Simulation summary

[DFT (LDA)] nonpolar layered hexagonal GaN in which the layers are held flat, beryllium substitutes for 6.25% of the cations and 2.08% of the nitrogen sites are left empty to compensate, stress-free, one quasi-random Ga45Be3N47 cell (remark: not checked against measurements): a = 3.263 Å, cell length c = 4.639 Å
[DFT-HSE06] Mg-substituted wurtzite ZnO (8.33% cation-site substitution), stress-free, one quasi-random Zn44Mg4O48 cell (remark: not checked against measurements): a = 3.250 Å, cell length c = 5.212 Å
[DFT-PBEsol] AlN with 4.17% cation-site Lu doping in the layered-hexagonal (h-BN-type) phase, layers held planar, stress-free, one quasi-random Al46Lu2N48 cell (remark: not checked against measurements): a = 3.327 Å, cell length c = 4.178 Å
[DFT-PBEsol] ZnO with 50% cation-site Mg doping in the layered-hexagonal (h-BN-type) phase, layers held planar, clamped to the wurtzite phase's (0001) plane at +3% biaxial strain, one quasi-random Zn24Mg24O48 cell (remark: not checked against measurements): a = 3.352 Å, cell length c = 4.460 Å
[DFT-r2SCAN] cubic Sc-Pt-In compound ScPt2In (Fm-3m) (remark: the lattice has imaginary phonons at 295 K in one or more functionals): lattice constant a = 6.548 Å
[DFT-r2SCAN] A15 Mo3Os (Pm-3n): lattice constant a = 4.969 Å; vs measured: a = 4.969 Å (A15)
[DFT-r2SCAN] AuGa (Pnma), axes b < a < c: lattice constant a = 6.165 Å, lattice parameter b = 3.622 Å, cell length c = 6.352 Å; vs measured: a = 6.267, b = 3.421, c = 6.397 Å (diffraction, on the paper's own axes)
[DFT (LDA)] polar orthorhombic (Pca21) ZrO2 with Ce on 6.25% of the cation sites, (111) film at 0% biaxial strain, one quasi-random Zr30Ce2O64 cell (remark: not checked against measurements): a = 5.225 Å, lattice constant b = 5.048 Å, cell length c = 5.063 Å
[r²SCAN+rVV10] polar orthorhombic (Pca21) ZrO2 with Sc on 6.25% of the cation sites, compensating vacancies on 1.56% of the O sites and uncompensated vacancies on 3.12% of the O sites, stress-free, one quasi-random Zr30Sc2O61 cell (remark: not checked against measurements): a = 5.259 Å, lattice constant b = 5.059 Å, cell length c = 5.079 Å
[DFT-PBEsol] zinc blende AlN with Ca on 8.33% of the cation sites and V on 4.17% of the cation sites, stress-free, one quasi-random Al42Ca4V2N48 cell (remark: not checked against measurements): a = 4.449 Å
[r²SCAN+rVV10] perovskite polymorph of CaHfO3, (111) film at 0% biaxial strain, space group P21/c, pseudocubic axes a ≤ b ≤ c (remark: not checked against measurements): lattice constant a = 3.958 Å, lattice parameter b = 3.999 Å, unit-cell dimension c = 3.999 Å, V_f.u. = 63.30 Å3, mean bridging-anion bond angle between neighbouring octahedra = 146.5 degrees, maximum lattice angle deviation from 90° = 0.7 degrees
[r²SCAN+rVV10] AlN (wurtzite), Ca content 8.33% and Hf content 8.33% of cation sites, stress-free, one quasi-random Al40Ca4Hf4N48 cell (remark: not checked against measurements): a = 3.203 Å, cell length c = 5.043 Å
[DFT-HSE06] ZnO (wurtzite), Li content 8.33% and B content 8.33% of cation sites, stress-free, one quasi-random Zn40Li4B4O48 cell (remark: not checked against measurements): a = 3.221 Å, cell length c = 5.114 Å
[DFT-PBEsol] anatase-phase TiO2 with 2 Ti replaced by La and 2 O replaced by Cl in a cell of 8 formula units, lowest arrangement found, stress-free, space group P-1, the ideal anatase cell's axes a ≤ b (remark: not checked against measurements; the anatase cell is probably only metastable; the anatase cell is partly reconstructed): lattice constant a = 3.898 Å, lattice parameter b = 3.907 Å, unit-cell dimension c = 11.284 Å, V_f.u. = 41.91 Å3, maximum lattice angle deviation from 90° = 10.6 degrees
[DFT (LDA)] zb-AlN supercell whose cation sublattice is 8.33% calcium and whose anion sublattice is 8.33% oxygen, stress-free, one quasi-random Al44Ca4N44O4 cell (remark: not checked against measurements): a = 4.398 Å
[DFT-HSE06] AlN (wurtzite), B content 4.17% and Y content 4.17% of cation sites, stress-free, one quasi-random Al44B2Y2N48 cell (remark: not checked against measurements): a = 3.112 Å, cell length c = 4.969 Å
[r²SCAN+rVV10] rock salt GaN with Y on 50% of the cation sites, stress-free, one quasi-random Ga24Y24N48 cell (remark: not checked against measurements): a = 4.685 Å
[r²SCAN+rVV10] rutile-type TiO2 with 2 substitutional Sc on the Ti sublattice and 1 vacancy on the O sublattice per 8-formula-unit cell, lowest arrangement found, (110) film at +2% biaxial strain, space group Imm2, the ideal rutile cell's axes a ≤ b (remark: not checked against measurements; for one orientation of the dopants): lattice constant a = 4.652 Å, lattice parameter b = 4.652 Å, unit-cell dimension c = 3.118 Å, V_f.u. = 33.72 Å3, maximum lattice angle deviation from 90° = 1.6 degrees
[DFT-PBEsol] AlN (wurtzite), Mg content 8.33% and Zr content 8.33% of cation sites, (0001) film at 0% biaxial strain, one quasi-random Al40Mg4Zr4N48 cell (remark: not checked against measurements): a = 3.183 Å, cell length c = 5.007 Å
[r²SCAN+rVV10] rutile (100) TiO2/SiO2 SL, 2 and 1 cation planes in turn, stress-free, space group Pnnm, the ideal rutile cell's axes (remark: not checked against measurements): lattice constant a = 4.477 Å, lattice parameter b = 4.458 Å, unit-cell dimension c = 2.854 Å, V_f.u. = 28.49 Å3
[DFT-HSE06] Pca2_1 HfO2:Zr (75% of cation sites) with the dopants placed in successive adjacent cation planes perpendicular to the polar phase's c axis, stress-free, Zr24Hf8O64 cell: a = 5.262 Å, lattice constant b = 5.051 Å, cell length c = 5.078 Å
[DFT-r2SCAN] ZrO2:Sr (Pca2₁, 3.12% cation-site substitution, 1.56% of O sites vacant for charge balance), (001) film at +2% biaxial strain, one quasi-random Zr31SrO63 cell (remark: not checked against measurements): a = 5.403 Å, lattice constant b = 5.179 Å, cell length c = 5.066 Å
[DFT-HSE06] orthorhombic Pca2_1 HfO2:Y (6.25% of cation sites) with compensating vacancies on 1.56% and additional uncompensated vacancies on 1.56% of the O sites, stress-free, one quasi-random Hf30Y2O62 cell (remark: not checked against measurements): a = 5.254 Å, lattice constant b = 5.046 Å, cell length c = 5.084 Å
[DFT (LDA)] anatase TiO2 with 3 Ga for Ti and 1 interstitial Ga in 12 formula units, lowest arrangement found, stress-free, space group P1, the ideal anatase cell's axes a ≤ b (remark: not checked against measurements): lattice constant a = 3.780 Å, lattice parameter b = 3.803 Å, unit-cell dimension c = 9.412 Å, V_f.u. = 33.82 Å3, maximum lattice angle deviation from 90° = 0.2 degrees
[DFT (LDA)] Ruddlesden-Popper Ca2HfO4, (001) film at -2% biaxial strain, space group Pbca, the ideal Ruddlesden-Popper cell's axes a ≤ b (remark: not checked against measurements): lattice constant a = 3.902 Å, lattice parameter b = 3.902 Å, unit-cell dimension c = 11.891 Å, V_f.u. = 90.54 Å3, mean bridging-anion bond angle between neighbouring octahedra = 145.0 degrees
[DFT-PBEsol] anatase TiO2 with 1 Hf for Ti in 8 formula units, stress-free, space group P-42m, the ideal anatase cell's axes a ≤ b (remark: not checked against measurements): lattice constant a = 3.795 Å, lattice parameter b = 3.795 Å, unit-cell dimension c = 9.704 Å, V_f.u. = 34.93 Å3
[DFT (LDA)] anatase-type TiO2 containing 1 oxygen vacancy and 2 Ti-site Dy for every 8 formula units, lowest arrangement found, stress-free, space group P1, the ideal anatase cell's axes a ≤ b (remark: not checked against measurements; the anatase cell is probably only metastable; the anatase cell is partly reconstructed): lattice constant a = 3.585 Å, lattice parameter b = 3.740 Å, unit-cell dimension c = 10.491 Å, V_f.u. = 35.01 Å3, maximum lattice angle deviation from 90° = 4.6 degrees
[DFT-r2SCAN] B2 ScRu (Pm-3m): lattice constant a = 3.1935 Å; vs measured: a = 3.203 Å (experimental lattice constant quoted from earlier work)
[r²SCAN+rVV10] cubic zinc-blende AlN with 25% of the cations substituted by Mg and 12.5% by Ta, stress-free, one quasi-random Al30Mg12Ta6N48 cell (remark: not checked against measurements): a = 4.505 Å
[DFT-PBEsol] Y-substituted wurtzite GaN (25% cation-site substitution), stress-free, one quasi-random Ga36Y12N48 cell (remark: not checked against measurements): a = 3.342 Å, cell length c = 5.268 Å
[DFT-PBEsol] TiO2 (structure type: anatase), (001) film at 0% biaxial strain, space group I41/amd, the ideal anatase cell's axes a ≤ b (remark: not checked against measurements): lattice constant a = 3.770 Å, lattice parameter b = 3.770 Å, unit-cell dimension c = 9.553 Å, V_f.u. = 33.94 Å3
[DFT (LDA)] polar orthorhombic (Pca21) Hf0.5Zr0.5O2 with Ti on 12.5% of the cation sites, (111) film at 0% biaxial strain, one quasi-random Hf14Zr14Ti4O64 cell (remark: not checked against measurements): a = 5.174 Å, lattice constant b = 4.950 Å, cell length c = 4.983 Å